Computed values

With PET-MAD-S 1.6 (machine-learned potential), we obtain for D022 Pd$_3$Ta (+1.2% uniaxial strain along [100]) a volume of 15 Å³ per atom. When unstrained Pd3Ta (I4/mmm) is measured, the volume is 15.01 Å³/atom (diffraction).
Calculations on KAgZn3O4 (Cm) (+2.4% biaxial strain in the (010) plane) with MACE-MPA-0 (machine-learned potential) yield a volume of 15 Å³ per atom.
Calculations on Sc$_2$Ag$_2$S$_3$Se (No. 5) (-2% biaxial strain in the (001) plane) with r2SCAN yield a volume of 25 Å³ per atom.
Calculations on FeLaF$_6$ (No. 225) (+1.6% biaxial strain in the (110) plane) with r2SCAN yield a volume of 20 Å³ per atom.
With PET-MAD-S 1.6 (machine-learned potential), we obtain for LiBa2AgP2 (P-6m2) a volume of 26 Å³ per atom.
With LDA, we obtain for Heusler SnCuRh$_2$ (No. 225) a volume of 14 Å³ per atom. Measurements on it find a volume of 14.51 Å³/atom (diffraction).
Calculations on ordered Ga$_{0.5}$Al$_{0.5}$N (No. 156) with LDA yield a volume of 11 Å³ per atom.
Calculations on PtGe (P213) with PBEsol yield a volume of 16 Å³ per atom. As measured, PtGe (Pnma) has a volume of 16.14 Å³/atom (diffraction).
With PET-MAD-S 1.6 (machine-learned potential), we obtain for AlAg$_2$AsS$_4$ (No. 1) (+1.6% biaxial strain in the (001) plane) a volume of 22 Å³ per atom.
Calculations on Y$_2$S (No. 186) with rMS-RPBEl yield a volume of 26 Å³ per atom.
Calculations on SnHgYb (No. 186) (+2% biaxial strain in the (0001) plane) with r2SCAN-L yield a volume of 27 Å³ per atom.
Calculations on HfScZn2 (Fm-3m) with WC yield a volume of 18 Å³ per atom.